DFT results

When BaTi2O5 (Pnma) is calculated with hybrid DFT (HSE06), the volume per atom is 13.8 Å³/atom. Experiment gives BaTi2O5 (C2) a volume of 12.70 Å³/atom (293 K, diffraction).
When Cd₃TeSe₂ (Cc) is calculated with r²SCAN+rVV10, the volume per atom is 30.3 Å³/atom.